Simulation summary

According to DFT (PBE), GaAl3PAs3 (space group R3m) has an E_f of -0.47 eV atom⁻¹. At the HSE06 hybrid DFT level, the (010) surface of monoclinic HfO2 (space group P21/c) (5.2 Å film) shows a computed lowest direct bandgap of 3.100 eV. Experiment gives bulk HfO2 (monoclinic, P21/c) a smallest direct gap of 5.61 eV (powder, 300 K, diffuse reflectance). At the DFT (PBE) level, CoAuIn2Al2 (space group R-3m, no. 166) shows a mean atomic volume of 20.0 Å^3/atom. At the HSE03 level, a sheet of GeSb2Se2Te2 (space group R3m) (2 layers) (remark: doubtful) shows a VBM depth below vacuum of 5.90 eV. At the optB86b-vdW level, the TaNbC2(110) surface (space group P4/mmm, no. 123) (8.9 Å thick) shows a WF of 3.72 eV. According to DFT (PBE), the Nb2CN(11-20) surface (space group P3m1, no. 156) (6.6 Å thick) has a WF of 3.75 eV. According to DFT (PBE), the alpha-elemental bismuth(0001) surface (15.5 Å thick) has a WF of 3.82 eV. As measured, Bi (R-3m) has a work function of 4.22 eV (relatively uncertain value, photoemission). At the PBE+D3(BJ) level, a sheet of Sn2Ge2Se3S5 shows a directional harmonic mean hole mass ⟨1/m_h*⟩⁻¹ of 0.356 mₑ.